- rutile SnO2 (space group P4_2/mnm), biaxially strained by -0.75% in the (100) plane: hybrid DFT (HSE06) volume 12 Å³/atom; vs lab value: unstrained SnO2 (P42/mnm): volume = 11.91 Å³/atom (diffraction)